PBE0@PBE predicts that the (110) surface of thortveitite-type In2Ge2O7 in C2/m (15.7 Å film) has a calculated band gap of 4.1 eV. Measurements on bulk In2Ge2O7 (C2/m) find a band gap of 4.43 eV. PBE predicts that Pb₂WO₅ in C2/m has a calculated band gap of 3.1 eV. Measurements on it find a band gap of 3.9 eV (powder, UV/Vis reflectance absorption edge). vdW-DF-C09 predicts that InScO₃ in C2/m has a calculated band gap of 2.6 eV. rVV10 predicts that a sheet of Hf3S5Se in Cm (2 layers) has a calculated band gap of 0.9 eV. As measured, bulk Hf3S5Se (alloy, P-3m1) has a band gap of 1.73 eV (300 K, optical absorption edge).